[HLE17] BiCuRb2Cs3Sb in R3m (remark: doubtful): hole effective mass m_h* harmonically averaged over directions = 1.454 mₑ
[r²SCAN] CeMn3B2 in P6/mmm (remark: doubtful): E_f = -0.31 eV atom⁻¹
[GGA-PBEsol] ordered SrPt2Ga1.5Al0.5 in P-4m2, +2% uniaxial strain along [001], other dimensions held: density of states within about 0.2 eV of the Fermi energy = 0.467 states/eV per atom, strain energy E_s = 3.340 meV/atom, σ_uniaxial (tensile > 0) = 2.906 GPa
[MACE-MPA-0 (machine-learned potential)] Cu2CoSc3 in P4/mmm: VRH shear modulus G = 42.84 GPa, Hill Young's modulus E_H = 110.6 GPa, elastic stiffness constant C11 = 147.5 GPa, elastic stiffness constant C12 = 55.32 GPa, elastic stiffness constant C13 = 61.18 GPa, elastic stiffness constant C33 = 142.0 GPa
[GGA-PBEsol] HfAl2PbO6 in Amm2: VRH shear modulus G = 78.52 GPa, Hill Young's modulus E_H = 201.9 GPa, median ħω of optical transitions = 7.748 eV, isotropic Poisson ratio (VRH) = 0.285, polycrystalline longitudinal elastic wave velocity v_l = 5.712 km/s
[WC] ordered Hg0.2Zn0.8Te in R3m, +2% uniaxial strain along [0001]: conduction-band effective mass = 0.05 mₑ
[r²SCAN] Cu2Sb-type manganese aluminum germanide, -0.75% biaxial strain in the (001) plane: calculated band-gap energy = 0.00 eV [experimental value: unstrained MnAlGe (P4/nmm): band gap 0 eV (metallic, no gap)]
[M06-HF] InLaTeSe in Pm, on the lattice of LaAlTeSe (remark: doubtful: a control may not isolate what it is meant to, or may not be quite as described): calculated band-gap energy = 4.55 eV
[r²SCAN] V2WO6 in C2 (remark: not the ground state): calculated band-gap energy = 0.00 eV
[HSE06] Ni3Fe4Mn in C2: net magnetization = 2.24 μ_B/atom
[rev-vdW-DF2] W3VSe6Te2 in P-6m2: average volume per atom = 21.6 A^3/atom
[r²SCAN] tetragonal AuCsBr3 perovskite in I4/mmm, -2.4% biaxial strain in the (001) plane, other dimensions held: conduction-band effective mass = 0.12 mₑ
[r²SCAN] Zr5Ge in P-62m: E_f = -0.19 eV atom⁻¹
[HSE06] copper zinc germanium selenide in Ama2: calculated band-gap energy = 0.79 eV [experimental value: Cu2ZnGeSe4 (I-4): band gap 1.38 eV (powder, diffuse reflectance)]
[r²SCAN] Pd4Zr2HfAs4 in Pm: E_f = -0.92 eV atom⁻¹
[MACE-MPA-0 (machine-learned potential)] Ga2Ni2Sr in P4/nmm (remark: without LO-TO splitting): highest optical phonon frequency at Γ = 199 1/cm